r2SCAN+rVV10 predicts that MgIrRuCoC (space group Pmmm) has a formation energy per atom of 0.0 eV per atom.
BEEF-vdW gives Ti$_{3}$VS$_{3}$Se$_{5}$ (space group P3m1) (uniaxial [1-100] strain of +1.5%) a density of states within about 0.4 eV of the Fermi energy of 0.492 states/eV per atom, a spin polarization near the Fermi level of -3.14 % and a maximum spin magnetic moment on a single atom of 1.077 μ_B.
PET-OMat-S (machine-learned potential) predicts that Mn2Au4Pd3 (space group C2/m) (remark: not the ground state) has a compression modulus of 129 GPa.
GGA-PBEsol gives Mg$_{4}$Ge$_{3}$Se$_{5}$Te$_{2}$ (space group R3m) (-3% (0001) biaxial strain, out-of-plane dimension fixed) a theoretical band gap of 0.4 eV.
PET-OMat-S (machine-learned potential) gives WN$_{2}$ (space group R-3m) an average volume per atom of 10 Å^3/atom.
PET-OMat-S (machine-learned potential) gives Mg4Pt3Cd (space group P4/mmm) an isotropic shear modulus μ (Hill approximation) of 36.88 GPa, an E$_{Hill}$ of 98.14 GPa, a single-crystal elastic constant C11 of 149.3 GPa, a single-crystal elastic constant C12 of 59.54 GPa, a single-crystal elastic constant C13 of 86.99 GPa and a single-crystal elastic constant C33 of 105.8 GPa.
GGA-PBEsol gives Hf$_{3}$NbCN$_{3}$ (space group Amm2) a density of states within about 0.2 eV of the Fermi energy of 0.299 states/eV per atom.
MACE-MPA-0 (machine-learned potential) predicts that BaScRhO6 (space group P312) has an isotropic shear modulus μ (Hill approximation) of 17.99 GPa, an E$_{Hill}$ of 49.49 GPa, a single-crystal elastic constant C11 of 114.5 GPa, a single-crystal elastic constant C12 of 79.43 GPa, a single-crystal elastic constant C13 of 47.29 GPa and a single-crystal elastic constant C33 of 66.81 GPa.
SevenNet-0+D3(BJ) (machine-learned potential) gives C6H14Cl4CoN2 (space group P21/c) a formation energy per atom of -0.4 eV per atom.
SCAN predicts that PbCd$_{2}$SSe$_{2}$ (space group Cm) (remark: doubtful: it includes the strain energy of another functional's geometry) has a formation energy per atom of -0.6 eV per atom.
HSE06 hybrid DFT predicts that Ba2SrFe3O9 (space group P-3m1) has a net magnetic moment μ of 0.8 μB/atom.
vdW-DF-cx gives HgPb$_{2}$SnTe$_{4}$ (space group P2/m) a density of states within about 0.2 eV of the Fermi energy of 0.271 states/eV per atom.
r2SCAN-L predicts that D03 Mn$_{3}$Ga (biaxial ε$_{∥}$ = +3%, (111) plane) has a theoretical band gap of 0.0 eV. In experiments on unstrained Mn3Ga (tetragonal DO22, I4/mmm), the band gap is 0 eV (a metal, no gap).
rSCAN gives PtTe (space group P63/mmc) a theoretical band gap of 0.0 eV. As measured, PtTe (R-3m) has a band gap of 0 eV (a metal, no gap).
PET-OMat-S (machine-learned potential) predicts that triple perovskite Ba$_{3}$CoNb$_{2}$O$_{9}$ has a compression modulus of 128 GPa.
HSE06 hybrid DFT predicts that CsK$_{2}$RhO$_{2}$ (space group I4/mmm) (biaxial ε$_{∥}$ = +2%, (001) plane) has a lattice constant a of 5.495 Å, a unit-cell parameter c of 9.797 Å, a calculated density of 3.884 g/cm³, a ⟨d$_{NN}$⟩ of 2.377 Å, a shortest bond length from Cs to its first coordination sphere of 3.023 Å and a d$_{max}$ from Cs to its first coordination shell of 3.023 Å.
DFT-LDA gives GeSb$_{2}$Te$_{4}$ (space group R3m) (shear strain of +0.75% between the [1-100] and [0001] directions) an E$_{strain}$ of 0.101 meV per atom and a shear component of the stress tensor of 0.149 GPa.
r2SCAN+rVV10 predicts that InAl$_{3}$P$_{4}$ (space group P3m1) has a calculated density of 3.075 g/cm³, a ⟨d$_{NN}$⟩ of 2.385 Å, a lattice constant a of 3.924 Å, a unit-cell parameter c of 12.94 Å and an average distance from the Al site to its 4 nearest neighbors of 2.385 Å.
GGA-PBEsol predicts that Y$_{2}$Zn$_{17}$ (space group R-3m) has a reflectivity at 589 nm of 60.85 %, a refractive index n (λ = 589 nm) of 4.146, an Im(ñ) at 589 nm of 3.985, a refractive index n (λ = 193 nm) of 0.443 and an Im(ñ) at 193 nm of 2.147.
GGA-PBEsol predicts that MnIrCoSn (space group F-43m) has a density of states within about 0.2 eV of the Fermi energy of 0.279 states/eV per atom, an average Fermi velocity of 5.896 10⁵ m/s, a spin polarization near the Fermi level of 88.77 %, an isotropic shear modulus μ (Hill approximation) of 67.56 GPa, an E$_{Hill}$ of 182.8 GPa and a single-crystal elastic constant C11 of 251.7 GPa.
GGA-PBEsol predicts that Ta$_{4}$W$_{5}$ (space group P-3m1) has an average volume per atom of 16 Å^3/atom.
MS-B86bl gives FeSi2 (space group Fm-3m) (+1.5% biaxial strain in the (111) plane) a density of states within about 0.2 eV of the Fermi energy of 0.852 states/eV per atom, an average Fermi velocity of 4.127 10⁵ m/s, an E$_{strain}$ of 3.378 meV per atom and an average in-plane stress (tensile positive) of 2.802 GPa.
HSE06 hybrid DFT predicts that Ba$_{2}$IrInO$_{6}$ (space group C2/m) has a maximum spin magnetic moment on a single atom of 1.225 μ_B.
HSE06+D3 predicts that XeF$_{2}$ (space group I4/mmm) has a lattice constant a of 4.392 Å, a unit-cell parameter c of 7.156 Å, a calculated density of 4.074 g/cm³, a ⟨d$_{NN}$⟩ of 1.995 Å, a shortest bond length from F to its first coordination sphere of 1.995 Å and a d$_{max}$ from F to its first coordination shell of 1.995 Å. In the lab, XeF2 (I4/mmm) shows a = 4.315, c = 6.99 Å (tetragonal, single crystal, X-ray and neutron diffraction) and a density of 4.32 g/cm³ (tetragonal, calculated from crystal structure).
SevenNet-0 (machine-learned potential) gives NiAs-type ScTe an average volume per atom of 26 Å^3/atom.
r2SCAN meta-GGA predicts that orthorhombic perovskite SrZrO$_{3}$ (space group Pnma) (uniaxial [100] strain of -1.2%) has an average volume per atom of 14 Å^3/atom. Experiment gives unstrained SrZrO3 (Pnma) a volume of 13.79 Å³/atom (diffraction).
HSE06+D3 gives C6Br4O6Ru2 (space group C2/m) (+3.6% shear strain between [100] and [010]) a theoretical E$_{g}$^dir of 3.584 eV, an E$_{strain}$ of 0.360 meV per atom and a shear component of the stress tensor of 0.158 GPa.
r2SCAN-L predicts that n = 2 Ruddlesden–Popper Sr$_{3}$Ti$_{2}$O$_{7}$ has a directionally averaged hole effective mass (harmonic mean) of 1.447 m_e.
r2SCAN meta-GGA predicts that In$_{2}$BiO$_{5}$ (space group C2/c) has a formation energy per atom of -1.5 eV per atom.
SevenNet-l3i5 (machine-learned potential) predicts that Pb2SnTiO6 (space group Fm-3m) (+1.5% biaxial strain in the (001) plane) has an E$_{strain}$ of 4.925 meV per atom and an average in-plane stress (tensile positive) of 3.864 GPa.
QSGW gives delafossite YCuO$_{2}$ (space group R-3m) (biaxial ε$_{∥}$ = -2.4%, (10-10) plane) a theoretical E$_{g}$^dir of 5.387 eV.
GGA-PBEsol predicts that BeCu2F4 (space group I-42m) has an average volume per atom of 11 Å^3/atom.